Simulation summary

Crystal & Symmetry & Case & Theory & Result & experiment \\
\hline
ScAlO3 & R32 & - & r2SCAN & lattice parameter along the a axis 5.075 Å; length of lattice vector c 13.58 Å; ρ 3.944 g/cc; mean nearest-neighbour (NN) spacing 1.955 Å & ScAlO3 (perovskite, Pnma): density 4.28 g/cm³ \\
EuLa$_2$Te$_4$ & I$\bar{4}$2d & - & PBE+U & lattice parameter along the a axis 9.758 Å; length of lattice vector c 9.751 Å & - \\
FeB-type HfSi & Pnma & -1% biaxial strain in the (001) plane & PBE & lattice parameter along the a axis 6.828 Å; b-axis length 3.754 Å; length of lattice vector c 5.273 Å; ρ 10.15 g/cc; mean nearest-neighbour (NN) spacing 2.573 Å; smallest first-neighbour distance of silicon 2.455 Å & HfSi (Pnma): a = 6.889, b = 3.772, c = 5.223 Å (diffraction, on the paper's own axes); unstrained HfSi (FeB type, Pnma): density 10.27 g/cm³ \\
InGaS2 & - & sheet & PBEsol & lattice parameter along the a axis 3.701 Å; mean nearest-neighbour (NN) spacing 2.430 Å; height difference Δz between the highest and lowest atoms 4.913 Å; smallest first-neighbour distance of sulfur 2.373 Å; d$_{max}$ from S to its first coordination shell 2.486 Å & - \\
Sc2FeNiO6 & P21/c & - & PBE+U & lattice parameter along the a axis 5.009 Å; b-axis length 5.324 Å; length of lattice vector c 9.084 Å; β angle of the conventional unit cell 120.8 degrees & - \\
MnP-type ruthenium monoarsenide & - & uniaxially strained by -3% along [001] & r2SCAN & lattice parameter along the a axis 5.651 Å; b-axis length 3.509 Å; length of lattice vector c 6.145 Å; ρ 9.593 g/cc; mean nearest-neighbour (NN) spacing 2.448 Å; smallest first-neighbour distance of arsenic 2.448 Å & RuAs (orthorhombic Pnma, metallic phase): a = 5.724, b = 3.328, c = 6.323 Å (single crystal, 293 K, Pnma setting, single-crystal X-ray diffraction, on the paper's own axes) \\
NiCu7In4 & P-3m1 & - & r2SCAN & lattice parameter along the a axis 4.315 Å; length of lattice vector c 10.85 Å; ρ 9.136 g/cc; mean nearest-neighbour (NN) spacing 2.627 Å & - \\
ordered Al$_{0.5}$In$_{0.5}$N & P3m1 & - & PBE & lattice parameter along the a axis 3.335 Å; length of lattice vector c 5.495 Å; ρ 5.330 g/cc; mean nearest-neighbour (NN) spacing 1.967 Å & - \\
In$_2$Ga$_3$AlN$_6$ & Cm & under biaxial strain of -0.75% in the (100) plane & PBEsol & lattice parameter along the a axis 17.20 Å; b-axis length 3.252 Å; length of lattice vector c 5.630 Å; ρ 6.137 g/cc; mean nearest-neighbour (NN) spacing 1.946 Å; smallest first-neighbour distance of indium 2.080 Å & - \\
HfMoSi & Pnma & - & PBEsol & lattice parameter along the a axis 6.909 Å; b-axis length 3.461 Å; length of lattice vector c 8.140 Å; ρ 10.32 g/cc; mean nearest-neighbour (NN) spacing 2.569 Å; smallest first-neighbour distance of silicon 2.497 Å & - \\
Pb$_4$AlV$_3$O$_{13}$ & R3m & - & PBE+U & lattice parameter along the a axis 7.249 Å; length of lattice vector c 17.57 Å & - \\
AuCuSn$_2$ & C2/m & uniaxially strained by -2% along [001] & PBE & lattice parameter along the a axis 22.70 Å; b-axis length 4.319 Å; length of lattice vector c 5.237 Å; ρ 9.662 g/cc; mean nearest-neighbour (NN) spacing 2.700 Å; smallest first-neighbour distance of gold 2.618 Å & - \\
gamma′-Cu$_3$Al & - & under biaxial strain of -2% in the (001) plane & r2SCAN & lattice parameter along the a axis 4.108 Å; b-axis length 5.031 Å; length of lattice vector c 4.569 Å; ρ 7.655 g/cc; mean nearest-neighbour (NN) spacing 2.511 Å; smallest first-neighbour distance of aluminum 2.515 Å & - \\
AgMn3O2F6 & P21/c & - & PBE+U & lattice parameter along the a axis 5.909 Å; b-axis length 5.102 Å; length of lattice vector c 10.50 Å; β angle of the conventional unit cell 97.80 degrees & - \\
hafnium(III) nitride (HfN) & P6$_3$/mmc & uniaxially strained by -1.2% along [0001] & PBEsol & lattice parameter along the a axis 3.138 Å; length of lattice vector c 5.335 Å; ρ 14.05 g/cc; mean nearest-neighbour (NN) spacing 2.250 Å; smallest first-neighbour distance of nitrogen 2.250 Å; d$_{max}$ from N to its first coordination shell 2.250 Å & unstrained HfN (fcc, Fm-3m): density 13.94 g/cm³ \\
Ta2O5 & I4/mmm & - & PBE & lattice parameter along the a axis 5.295 Å; length of lattice vector c 9.631 Å; ρ 5.436 g/cc; mean nearest-neighbour (NN) spacing 1.923 Å & Ta2O5 (phase not stated): density 8.2 g/cm³ (given as specific gravity) \\
ordered Mg$_{0.5}$Zn$_{0.5}$O & P3m1 & 3 GPa & PBEsol & lattice parameter along the a axis 3.248 Å; length of lattice vector c 5.080 Å; ρ 4.354 g/cc; mean nearest-neighbour (NN) spacing 1.959 Å; smallest first-neighbour distance of oxygen 1.950 Å; d$_{max}$ from O to its first coordination shell 1.974 Å & - \\
In$_2$SiGeO$_7$ & Cm & uniaxially strained by +0.8% along [001] & PBEsol & lattice parameter along the a axis 6.585 Å; b-axis length 8.742 Å; length of lattice vector c 4.887 Å; ρ 5.339 g/cc; mean nearest-neighbour (NN) spacing 1.765 Å; smallest first-neighbour distance of oxygen 1.613 Å & - \\
ScAuGe & P63mc & +1% biaxial strain in the (11-20) plane & r2SCAN & lattice parameter along the a axis 4.348 Å; length of lattice vector c 6.985 Å; ρ 9.222 g/cc; mean nearest-neighbour (NN) spacing 2.681 Å; smallest first-neighbour distance of germanium 2.600 Å; d$_{max}$ from Ge to its first coordination shell 3.301 Å & unstrained ScAuGe (P63mc): a = 4.308, c = 6.846 Å (X-ray diffraction) \\
PtPdNi2Si4 & Pm & - & PBE & lattice parameter along the a axis 5.418 Å; b-axis length 3.463 Å; length of lattice vector c 5.883 Å; ρ 7.991 g/cc; mean nearest-neighbour (NN) spacing 2.362 Å; β angle of the conventional unit cell 90.05 degrees & - \\
CsMnFeF$_6$ & Imma & - & PBE+U & lattice parameter along the a axis 7.612 Å; b-axis length 7.626 Å; length of lattice vector c 10.76 Å & - \\
silicon dicarbide (SiC$_2$) & P$\bar{3}$m1 & under biaxial strain of +0.5% in the (0001) plane & PBEsol & lattice parameter along the a axis 2.929 Å; length of lattice vector c 7.413 Å; ρ 3.142 g/cc; mean nearest-neighbour (NN) spacing 1.633 Å; smallest first-neighbour distance of silicon 1.836 Å; d$_{max}$ from Si to its first coordination shell 1.836 Å & - \\
MoReTe$_4$ & P$\bar{6}$m2 & 0.5 GPa & rVV10 & lattice parameter along the a axis 3.650 Å; length of lattice vector c 13.77 Å; ρ 8.287 g/cc; mean nearest-neighbour (NN) spacing 2.750 Å & - \\
AgBSi & P63/mmc & at 7.5 GPa & PBEsol & lattice parameter along the a axis 3.389 Å; length of lattice vector c 7.810 Å; ρ 6.273 g/cc; mean nearest-neighbour (NN) spacing 2.226 Å; smallest first-neighbour distance of silicon 1.957 Å; d$_{max}$ from Si to its first coordination shell 1.957 Å & - \\
cubic perovskite caesium calcium fluoride & Pm$\bar{3}$m & - & PBEsol & lattice parameter along the a axis 4.487 Å; ρ 4.229 g/cc; mean nearest-neighbour (NN) spacing 2.429 Å; smallest first-neighbour distance of calcium 2.243 Å; d$_{max}$ from Ca to its first coordination shell 2.243 Å & a = 4.552 Å (perovskite) \\
double perovskite MgBa$_2$TeO$_6$ & - & - & r2SCAN & lattice parameter along the a axis 8.138 Å; ρ 6.441 g/cc; mean nearest-neighbour (NN) spacing 2.146 Å & - \\
Ni$_2$AuIn$_3$ & Cmmm & - & r2SCAN & lattice parameter along the a axis 5.590 Å; b-axis length 9.081 Å; length of lattice vector c 4.432 Å; ρ 9.726 g/cc; mean nearest-neighbour (NN) spacing 2.665 Å & - \\
ZrWTi$_2$C$_4$ & R$\bar{3}$m & under biaxial strain of -3% in the (0001) plane & PBEsol & lattice parameter along the a axis 3.017 Å; length of lattice vector c 31.17 Å; ρ 8.493 g/cc; mean nearest-neighbour (NN) spacing 2.149 Å; smallest first-neighbour distance of titanium 2.120 Å; d$_{max}$ from Ti to its first coordination shell 2.161 Å & - \\
ordered Hf$_{0.25}$Zr$_{0.5}$Ti$_{0.25}$O$_2$ & Cmm2 & under biaxial strain of -4.5% in the (001) plane & r2SCAN & lattice parameter along the a axis 6.458 Å; b-axis length 6.469 Å; length of lattice vector c 6.572 Å; ρ 6.494 g/cc; mean nearest-neighbour (NN) spacing 1.974 Å; smallest first-neighbour distance of oxygen 1.914 Å & - \\
AgCoSi$_2$O$_6$ & C2/c & - & PBE+U & lattice parameter along the a axis 10.08 Å; b-axis length 9.202 Å; length of lattice vector c 5.403 Å; β angle of the conventional unit cell 110.5 degrees & - \\
Mg$_7$Ti & P$\bar{6}$m2 & under biaxial strain of +0.75% in the (0001) plane & PBE & lattice parameter along the a axis 6.404 Å; length of lattice vector c 4.998 Å; ρ 2.040 g/cc; mean nearest-neighbour (NN) spacing 3.096 Å; smallest first-neighbour distance of titanium 3.072 Å; d$_{max}$ from Ti to its first coordination shell 3.202 Å & - \\
InGa2P3 & P3m1 & +1.5% biaxial strain in the (0001) plane & PBEsol & lattice parameter along the a axis 4.004 Å; length of lattice vector c 9.637 Å; ρ 4.309 g/cc; mean nearest-neighbour (NN) spacing 2.389 Å; smallest first-neighbour distance of gallium 2.347 Å; d$_{max}$ from Ga to its first coordination shell 2.423 Å & - \\